Formula & Symmetry & Case & Method & Calculated smallest direct gap [eV] & lab value \\
\hline
GeSi2O6 & C222 & +2% biaxial strain in the (100) plane, other dimensions held & HSE06@PBE & 6.099 & - \\
tetragonal ZrOS & - & +3% uniaxial deformation along [110] & GW (G0W0@PBE) & 1.613 & - \\
wurtzite GaP & - & shear strain of +5.4% between the [0001] and [11$\bar{2}$0] directions & DFT-PBEsol & 1.195 & GaP (P63mc): band gap 2.19 eV (nanostructure, film, 10 K, photoluminescence excitation) \\
ordered Sn$_{0.25}$Ge$_{0.5}$Si$_{0.25}$O$_2$ & C2/m & -0.5% uniaxial deformation along [001] & HSE06@PBE & 3.729 & - \\
ordered CuGa$_{0.5}$In$_{0.5}$O$_2$ & P$\bar{3}$m1 & - & SCAN & 1.456 & - \\
ScIn2GaO6 & R3 & +1% uniaxial strain along [1-100] & DFT (LDA) & 2.552 & - \\
CdCl$_2$ & - & freestanding sheet, uniaxially strained in-plane by +3%, normal to a shortest lattice vector & DFT-HSE06 & 5.205 & - \\
layered LiCoO2 & R-3m & - & GW (G0W0@PBEsol) & 1.886 & - \\
Pb$_3$SeO$_6$ & Cmcm & at 6 GPa & DFT (LDA) & 1.591 & - \\
NaLiTe & Pnma & - & DFT (LDA) & 2.249 & - \\
Cs2YAgF6 & Fm-3m & +4.5% biaxial strain in the (110) plane, other dimensions held & HSE06@PBE & 5.605 & - \\
ordered CdS$_{0.5}$Se$_{0.5}$ & P$\bar{4}$m2 & +4.5% biaxial strain parallel to (001), zero out-of-plane strain & BLYP & 0.517 & - \\
MgZn$_5$O$_6$ & P3m1 & - & PBE+D3(BJ) & 0.974 & - \\
zinc-blende GaAs & F-43m & +4.5% shear strain between [110] and [001] & r²SCAN+D3(BJ) & 0.853 & unstrained GaAs (zincblende, F-43m): band gap 1.4 eV \\
CsNbWO6 & Imma & +1.5% biaxial strain in the (100) plane & DFT-PBE & 2.927 & - \\
ordered Sn$_{0.25}$Ge$_{0.25}$Si$_{0.5}$O$_2$ & Cmm2 & -3% uniaxial deformation along [100] & DFT (LDA) & 2.064 & - \\